Calculated properties

Heusler Co2MnGa (Fm-3m), -0.8% uniaxial strain along [110] | LDA | computed energy band gap 0.00 eV [measured: unstrained Co2MnGa (Fm-3m): band gap = 0 eV (a metal, no gap)]
Rh2Al3 (I4/mmm, tetragonal) | PBEsol | computed energy band gap 0.00 eV